Crystal; Symmetry; expt.; Method; Cell volume per atom [Å^3/atom]
β-titanium; -; volume 17.68 Å³/atom (298 K, diffraction); LDA; 15.8
zirconium disulfide; Fm-3m, No. 225; -; LAK; 21.0